crystal & symmetry & system & theory & remark & result & experiment \\
\hline
Ca3H2I4 & I4/mmm & at 1.5 GPa & PBE0@PBE & - & calculated smallest direct gap 4.754 eV & - \\
FeI3O9 & P63 & +0.8% uniaxial strain along [0001] & GGA-PBE & not the ground state & mean transverse strain -0.183 % & - \\
zinc blende GaN & - & +3% biaxial strain in the (110) plane & GFN1-xTB (tight binding) & - & energy relative to the unstrained cell 13.75 meV/atom; mean in-plane stress, positive in tension 5.439 GPa & - \\
MgCNi3 & Pm-3m & +0.8% uniaxial strain along [001] & GGA-PBE & - & density of states within about 0.2 eV of the Fermi level 0.882 states/eV per atom; energy relative to the unstrained cell 0.561 meV/atom; uniaxial stress, positive in tension 2.041 GPa & - \\
Mg$_2$Mn$_2$N & P4/mmm, tetragonal & - & TPSS & - & volume 14 Å³/atom & - \\
CsCu$_2$I$_3$ & Cmcm, orthorhombic & - & GGA-PBEsol & - & formation energy -0.8 eV/atom & - \\
BiInO$_3$ & C2/m, monoclinic & - & vdW-DF-cx & - & volume 15 Å³/atom & BiInO3 (Pna21): volume 13.99 Å³/atom (diffraction) \\
CeYLu2O6 & R32 & - & MACE-MPA-0 (machine-learned potential) & - & volume 14 Å³/atom & - \\
CuO & P42/mmc & - & GGA-PBEsol & - & density of states within about 0.2 eV of the Fermi level 0.545 states/eV per atom; mean Fermi velocity 3.061 10⁵ m/s & - \\
Li$_2$CuBi & Fm$\bar{3}$m, cubic & at 12 GPa & WC & - & density of states within about 0.2 eV of the Fermi level 0.289 states/eV per atom; mean Fermi velocity 8.148 10⁵ m/s & - \\
Mo4Te3S5 & Cm & -1.5% biaxial strain in the (100) plane, other dimensions held & PBE+D3(BJ) & - & electron effective mass 0.54 m_e & - \\
ordered RuGe$_{0.75}$Sn$_{0.25}$ & R3, rhombohedral & - & GGA-PBE & doubtful: the gap is so narrow that the bands may be crossed or inverted & calculated band gap 0.1 eV & - \\
ordered Sn$_{0.25}$Si$_{0.25}$Ge$_{0.5}$ & P3m1, trigonal & at 6 GPa & GFN1-xTB (tight binding) & - & volume 24 Å³/atom & - \\
ScNbO$_4$ & P$\bar{4}$m2, tetragonal & at 6 GPa & rSCAN & - & volume 10 Å³/atom & - \\
ordered PbS$_{0.5}$Se$_{0.5}$ & - & 2D sheet, +2% biaxial strain in its plane & r²SCAN & - & ionization potential 4.7 eV & - \\
HfTi$_2$VN$_4$ & P2/m, monoclinic & - & GGA-PBE & - & formation energy -1.5 eV/atom & - \\